HfScN2 (#194), O(N), site fraction 1/16 by TM (remark: doubtful: it includes the strain energy of another functional's geometry) → substitution energy -1.80 eV
BaIrIn4 (Pmma) by HISS → volume 25.2 Å³/atom; vs measured: volume 25.03 Å³/atom (273 K, diffraction)
Ir3V (#221), W(Ir), site fraction 1/24 by BLYP → density of states within about 0.4 eV of the Fermi level 0.726 states/eV per atom
Co5Mn3 (#25) by MEAM (force field) → volume 11.4 Å³/atom